{"compound": "NiGeO4", "space_group": "Pnma", "method": "r²SCAN+rVV10", "bulk elastic modulus [GPa]": 205}
{"compound": "NiGe2O6", "space_group": "P42/mnm", "system": "(110) surface", "method": "r²SCAN+rVV10", "semilocal ionization energy [eV]": 7.92, "semilocal electron affinity χ = E_vac − EC [eV]": 7.54}
{"compound": "Tm2ZrS5", "space_group": "Pnma", "method": "r²SCAN+rVV10", "atomic volume [Å3/atom]": 19.6}
{"compound": "CaMoB4", "space_group": "Pbam", "method": "r2SCAN", "ΔEf [eV atom⁻¹]": -0.40}
{"compound": "Sr2AgAsTe", "space_group": "P6_3/mmc", "method": "a fit to the RPA's screening (on r²SCAN's bands)", "inverse screening length [Å⁻¹]": 1.19}
{"compound": "MgZnHfO4", "space_group": "P4_122", "method": "HSE06", "calculated VBM–CBM gap [eV]": 5.28}
{"compound": "In2GaAlAs4", "space_group": "R3m", "method": "r²SCAN+rVV10", "energy relative to the most stable decomposition products [meV atom⁻¹]": 29}
{"compound": "CsLi2I3", "space_group": "Cmcm", "method": "r²SCAN+rVV10", "G-modulus [GPa]": 8, "Young modulus [GPa]": 21}
{"compound": "Sr12BiV7O32", "space_group": "P1", "method": "r2SCAN", "atomic volume [Å3/atom]": 14.4}
{"compound": "Zn9B2N8", "space_group": "P2_13", "method": "r2SCAN", "donor level depth EC − ED (hydrogenic model) [meV]": 8.7, "donor Bohr radius [Å]": 43.3, "effective static dielectric constant seen by a point charge": 19.2}
{"compound": "Ca2SiS4 (calcium thiosilicate)", "space_group": "P2_1/m", "method": "HSE06", "calculated VBM–CBM gap [eV]": 3.54}
{"compound": "Cs2PtTe3", "space_group": "Cmcm", "method": "HSE06", "calculated VBM–CBM gap [eV]": 1.22}
{"compound": "Pb4PtIr3O14 (010)", "space_group": "Pmna", "method": "r2SCAN", "γ_surf [J m-2]": 1.26}
{"compound": "GeSi4", "space_group": "R3m", "method": "HSE06+D3", "net magnetic moment μ [μB/atom]": 0.00}
{"compound": "Zr2MoC3 (10-10)", "space_group": "P6_3/mmc", "method": "r2SCAN", "work function Φ [eV]": 3.53}
{"compound": "MgIn3As3Te", "space_group": "R3m", "method": "r²SCAN+rVV10", "bulk elastic modulus [GPa]": 53}
{"compound": "Cu3Sc2GaO6", "space_group": "P6_322", "method": "r2SCAN", "density [g/cc]": 5.10, "energy relative to the most stable decomposition products [meV atom⁻¹]": 36, "energy of cohesion [eV atom⁻¹]": 5.51}
{"compound": "Li3VO4 (lithium orthovanadate)", "space_group": "P-43m", "system": "ion: H, by: interstitial, directions: 3", "method": "a learned potential (on structures that it relaxed and DFT didn't)", "MLIP hydrogen interstitial migration energy for three-dimensional diffusion [eV]": 0.30}
{"compound": "SmZnAsO", "space_group": "R-3m", "experiment": "SmZnAsO (P4/nmm): band gap 1.9 eV (optical)", "method": "HSEsol", "remark": "4f levels left out", "calculated direct band gap [eV]": 1.63, "calculated band gap with SOC [eV]": 1.34}
{"compound": "CoNiGa2", "space_group": "Fm-3m", "method": "r2SCAN", "ΔEf [eV atom⁻¹]": -0.28}
{"compound": "AgIn3Sb2Te2", "space_group": "P-4m2", "method": "HSE06+D3", "atomic volume [Å3/atom]": 32.9}
{"compound": "Li2HfO3 (lithium hafnate)", "space_group": "C2/m", "method": "r2SCAN", "net magnetic moment μ [μB/atom]": 0.00}
{"compound": "Ca5(HAsO4)2(AsO4)2·4H2O", "space_group": "C2/c", "method": "a hybrid's calculation of manganese's light (HSE06 ΔSCF on r²SCAN+U's structure, scaled to measurement)", "Mn²⁺ emission energy [eV]": 2.17}
{"compound": "La2Zn4ThO4S5", "space_group": "I-4m2", "method": "r2SCAN", "density [g/cc]": 5.23, "energy of cohesion [eV atom⁻¹]": 5.13}
{"compound": "BaCu4Ag", "space_group": "Cmmm", "system": "compare: mixture", "method": "PBEsol", "PBEsol equilibrium volume [Å3/atom]": 17.17, "PBEsol formation energy [eV atom⁻¹]": 0.000}
{"compound": "ZrZnAl2", "space_group": "P4/mmm", "method": "r2SCAN", "G-modulus [GPa]": 86, "Young modulus [GPa]": 205}
{"compound": "NaGdTiO4", "space_group": "Pbcm", "method": "r2SCAN", "atomic volume [Å3/atom]": 12.6}
{"compound": "Mn2Al3Si", "space_group": "P4mm", "method": "r2SCAN", "G-modulus [GPa]": 101, "Young modulus [GPa]": 244}
{"compound": "Ga2TeSe", "space_group": "Pmma", "method": "HSE06+D3", "atomic volume [Å3/atom]": 26.3}
{"compound": "AuAl", "space_group": "P213", "system": "(100) surface", "method": "r2SCAN", "work function Φ [eV]": 4.48}
{"compound": "AcNbO4", "space_group": "Cc", "method": "HSE06", "ΔEf [eV atom⁻¹]": -3.24}
{"compound": "LaNb2O6", "space_group": "Pmma", "method": "r2SCAN", "calculated VBM–CBM gap [eV]": 0.00}